Simulation summary

monoclinic Ba3HfTa4O15 [Pc, No. 7] / DFT-r2SCAN / E_f -3.36 eV atom⁻¹
orthorhombic LaNi2Al5 [Immm, No. 71] / DFT-r2SCAN / E_f -0.64 eV atom⁻¹
tetragonal Sc5SiSe4 [I4/m, No. 87] / DFT-PBEsol / E_f -1.55 eV atom⁻¹
orthorhombic SrCu2Se2 [Pnma, No. 62] / DFT-r2SCAN / E_f -1.01 eV atom⁻¹
tetragonal KAg2SbS4 [I-42m, No. 121] / r²SCAN+rVV10 / E_f -0.48 eV atom⁻¹
double perovskite Sr2YbNbO6 / r²SCAN+rVV10 / E_f -3.36 eV atom⁻¹
Y3InC [Pm-3m] / DFT-r2SCAN / E_f -0.69 eV atom⁻¹
hemimorphite (Zn4Si2O7(OH)2·H2O) / r²SCAN+rVV10 / E_f -1.90 eV atom⁻¹; vs experiment: formation enthalpy = -3865 kJ/mol for Zn4Si2H4O10 (298.15 K, melt solution calorimetry)
Fe3Pd4Cu [P4/mmm] / DFT-r2SCAN / E_f -0.12 eV atom⁻¹
tetragonal HoPt8 [I4/mmm, No. 139] / DFT-r2SCAN / E_f -0.48 eV atom⁻¹
orthorhombic Lu3SiC [Cmcm, No. 63] / DFT-r2SCAN / E_f -0.64 eV atom⁻¹
triclinic Cu2GaAlSeS3 [P1, No. 1] / DFT-r2SCAN / E_f -0.80 eV atom⁻¹
ZrCoP [Pnma] / DFT-PBEsol / E_f -1.28 eV atom⁻¹
double perovskite Sr2MgWO6 [I4/m, No. 87] / DFT-r2SCAN / E_f -3.02 eV atom⁻¹
cubic Sn(SO3)2 [Pa-3, No. 205], nonmagnetic calculation / DFT-HSE06 / E_f -1.25 eV atom⁻¹
BaCaAg3 [Cmcm] / r²SCAN+rVV10 / E_f -0.25 eV atom⁻¹
orthorhombic Ba3Ca2Au3 [Cmcm, No. 63] / DFT-r2SCAN / E_f -0.63 eV atom⁻¹
orthorhombic BaCe2EuO6 [Pmc2_1, No. 26] / DFT-HSE06 / E_f -3.19 eV atom⁻¹
triclinic Sr22Nb10O47 [P1, No. 1] / DFT-r2SCAN / E_f -3.12 eV atom⁻¹
hexagonal Al4GeC4 [P6_3mc, No. 186] / r²SCAN+rVV10 / E_f -0.06 eV atom⁻¹
tetragonal He2Ba2CuScO4 [P4/mmm, No. 123] / DFT-r2SCAN / E_f -2.02 eV atom⁻¹
orthorhombic Pr2NiZn [Amm2, No. 38] / DFT-r2SCAN / E_f -0.25 eV atom⁻¹
triclinic Ag2CdZn3Ga2S8 [P1, No. 1] / r²SCANh / E_f -0.82 eV atom⁻¹
tetragonal PbLa2S4 [I-42d, No. 122] / r²SCAN+rVV10 / E_f -2.01 eV atom⁻¹